Simulation summary

Task: estimate the r2SCAN meta-GGA result for hexagonal Zr4Al3C6 (No. 194).
Answer: magnetic moment 0.0 μ_B/atom

Task: estimate the r2SCAN meta-GGA result for tetragonal ReTc2Si (103) (No. 123).
Answer: E_surf 2.6 J m⁻²

Task: estimate the r2SCAN+U result for tetragonal K2Cu4O3 (No. 139).
Answer: calculated density 4.16 g/cm^3 and energy above the convex hull of competing phases 66 meV per atom

Q: What does HSE06 hybrid DFT give for tetragonal MgGa2Te4 (No. 111)?
A: The calculated min. direct gap is 1.48 eV.

Task: estimate the r2SCAN meta-GGA result for 3C-silicon carbide (No. 216) (temperature: 300, grain: 20).
Answer: LTC in the direction of easiest heat flow at 300 K from the phonon Boltzmann equation at the r2SCAN level 491.78 W/(m·K), mean κ_lat at 300 K with no phonon–isotope scattering (r2SCAN phonon BTE) 572.03 W/(m·K), relative weight of four-phonon processes in the scattering of heat-conducting phonons at 300 K (r2SCAN Boltzmann transport) 1.3 %, thermal-conductivity-weighted median phonon mean free path at 300 K from r2SCAN BTE calculations 516.1 nm, aa component of the lattice thermal conductivity tensor at 300 K (BTE with r2SCAN force constants) 491.78 W/(m·K) and b-axis κl at T = 300 K obtained by solving the BTE with the r²SCAN functional 491.78 W/(m·K)
Experiment gives it a thermal conductivity of 5 W/(cm K) (β (cubic, 3C)).

Task: estimate the r2SCAN+U result for tenorite (cupric oxide) (temperature: 300).
Answer: four-phonon contribution to the total scattering rate of heat-carrying phonons at 300 K (BTE, r2SCAN+U) 7.6 %, phonon mean free path at 50% cumulative lattice thermal conductivity at 300 K (BTE, r2SCAN+U) 81.1 nm and enhancement of lattice thermal conductivity by isotopic purification at 300 K (r2SCAN+U) 3.8 %

Q: What does r2SCAN meta-GGA give for LiMgO (P-3m1)?
A: The average volume per atom is 14 A^3/atom.

Q: What does r2SCAN meta-GGA give for tetragonal BeGaBO4 (No. 82)?
A: The calculated min. direct gap is 5.07 eV.

Q: What does r2SCAN+rVV10 give for triclinic CsW2(NO2)F14 (No. 2)?
A: The calculated density is 4.73 g/cm^3 and the energy above the convex hull of competing phases is -5 meV per atom.

Q: What does HSE06 hybrid DFT give for rhombohedral VSiO3 (No. 148) (temperature: 300) (remark: without scattering by spins)?
A: The lattice thermal conductivity along the most conductive direction at 300 K from the Boltzmann transport equation with HSE06 is 33.37 W/(m·K), the average isotopically pure lattice thermal conductivity at 300 K (BTE, HSE06) is 32.88 W/(m·K), the phonon thermal conductivity along a at 300 K from the BTE with HSE06 force constants is 33.37 W/(m·K), the HSE06 phonon thermal conductivity in the b direction at 300 K from Boltzmann transport theory is 33.37 W/(m·K) and the κL,c (300 K, BTE, HSE06) is 31.65 W/(m·K).

Task: estimate the G0W0@HSE06, with spin-orbit coupling where it matters, at 300 K result for rhombohedral Zn2Sc3SbS8 (No. 166) (start: HSE06, carriers: holes).
Answer: G0W0 hole density-of-states effective mass 3.56 m0

Task: estimate the r2SCAN meta-GGA result for BaAg (Cmcm).
Answer: Ep,mid/Ep,max of the three principal plasma energies 0.81, solar absorptivity of a planar surface 43 %, Q_LSP (−ε′/ε″) at 1064 nm 0.32, R(1064 nm) 64 % and reflectance contrast between polarisations at 1064 nm 4 points

Q: What does G0W0@r2SCAN (with r2SCAN's spin-orbit coupling added) give for monoclinic sodium bismuth sulfide (No. 15)?
A: The calculated G0W0+SOC direct band gap is 0.91 eV and the lowest direct bandgap relative to the fundamental bandgap (one-shot GW with spin-orbit interaction) is 0.00 eV.

Task: estimate the r2SCAN+rVV10 result for tetragonal Hg2SnS4 (No. 121).
Answer: formation energy per atom -0.3 eV/atom

Q: What does r2SCAN+rVV10 give for Li2HgSiSe4 (I-42m)?
A: The formation energy per atom is -0.8 eV/atom.

Q: What does r2SCAN with independent particles and HSE06's gap, at 589 nm give for monoclinic LaBiTc2O10 (No. 7) (gap: HSE06, wavelength: 589, thickness: 500)?
A: The refractive index at 589 nm (for photon energies below the direct gap) is 2.25 and the birefringence at 589 nm (if below the direct band gap) is 0.029.

Q: What does r2SCAN meta-GGA give for monoclinic Na4Tl4Al6Si6O24BrF (No. 3)?
A: The average volume per atom is 16 A^3/atom.

Task: estimate the r2SCAN meta-GGA result for cubic RbBaBiInO6 (No. 216).
Answer: formation energy per atom -1.6 eV/atom

Task: estimate the r2SCAN meta-GGA result for MgNi2O4 (Fd-3m).
Answer: formation energy per atom -1.6 eV/atom

Task: estimate the r2SCAN meta-GGA result for rhombohedral LiIr2Al4 (No. 166).
Answer: average volume per atom 15 A^3/atom

Q: What does HSE06 hybrid DFT give for Ge2SeS (Pmc21)?
A: The calculated min. direct gap is 1.70 eV and the calculated energy gap including spin-orbit interaction is 1.37 eV.
Measurements on Ge2SeS (alloy, Pnma) find a smallest direct gap of 1.38 eV (polarised absorption and photoreflectance) and a band gap of 1.38 eV (polarised absorption and photoreflectance).

Task: estimate the Ziman's formula (on r2SCAN's electron-phonon coupling, with PBEsol's spin-orbit correction) result for rhombohedral Zr3Os4Al (No. 166) (spin-orbit: if heavy).
Answer: temperature coefficient of the phonon-limited resistivity at 300 K (r2SCAN, with any spin-orbit correction) 0.367 % per K

Task: estimate the G0W0@r2SCAN result for triclinic Al6(C3H8N6)F20·2H2O (No. 1) (gap: G0W0).
Answer: calculated minimum direct G0W0 band gap without excitonic effects 7.68 eV

Task: estimate the r2SCAN meta-GGA result for W15O37N3 (C2/m).
Answer: modulus of rigidity 99 GPa and Young's modulus of elasticity 261 GPa

Task: estimate the r2SCAN meta-GGA result for rhombohedral BeAlAsTe (No. 160).
Answer: calculated density 4.34 g/cm^3 and E_coh 3.66 eV/atom

Task: estimate the HSE06 hybrid DFT result for Cu2BeSiSe4 (I-4).
Answer: calculated band gap 2.4 eV

Task: estimate the r2SCAN meta-GGA result for tetragonal Mo5Ge3 (No. 140).
Answer: hardening of the highest Raman-active phonon for 1% linear compression 17.8 1/cm

Task: estimate the DD-r2SCANH result for monoclinic LaNdO2(O2) (No. 8) (remark: 4f levels left out).
Answer: calculated band gap 6.3 eV

Task: estimate the r2SCAN meta-GGA result for Tb2ReC2 (Pnma) (remark: 4f levels left out).
Answer: calculated band gap 0.0 eV

Q: What does r2SCAN meta-GGA give for orthorhombic Nb2MnCo2NiSb3 (No. 44) (remark: the magnetic order is undecided)?
A: The maximum on-site magnetic moment is 4.09 μB, the saturation magnetization is 0.00 T, the modulus of the electron spin polarization P(EF) is 0.00 % and the energy change from FM to the most stable non-FM ordering is -2 meV per magnetic atom.

Q: What does Boltzmann transport at a constant relaxation time (r2SCAN's bands fitted to HSE06's, with spin-orbit coupling) give for cubic Cs2MgHgBr6 (No. 225) (temperature: 600, bands: hse06, doping: 21)?
A: The maximum n-type power factor at 600 K (τ = 10 fs) is 5.0 μW/(cm K²), the n-type PF_max (best axis, 600 K, τ = 10 fs) is 5.0 μW/(cm K²), the ratio of the maximum n-type power factor along the best axis to the worst-axis power factor at the same carrier concentration and 600 K is 1.0, the p-type Seebeck coefficient S (CRTA, p = 10²¹ cm⁻³, T = 600 K) is 167 μV/K, the m*_cond (p = 10²¹ cm⁻³, T = 600 K) is 3.06 m0 and the complexity factor Nv*K* for p-type doping of 10²¹ carriers/cm³ at 600 K is 1.3.

Task: estimate the r2SCAN meta-GGA result for LiCa2MgN2 (R3m) (spin-orbit: if heavy).
Answer: r2SCAN electron-phonon resistivity at 300 K in the lowest-resistivity direction, including any SOC correction 7.62 μΩ-cm, resistivity anisotropy ρ_max/ρ_min (r2SCAN, with any spin-orbit correction) 81.03, ρph(77 K) from Ziman's formula (r2SCAN, with any SOC correction) 0.99 μΩ-cm, temperature coefficient of the phonon-limited resistivity at 300 K (r2SCAN, with any spin-orbit correction) 0.415 % per K, τ_Drude (300 K, r2SCAN, SOC-corrected where applicable) 80.7 fs and plasma energy ħω_p calculated with r2SCAN, including any SOC shift 2.31 eV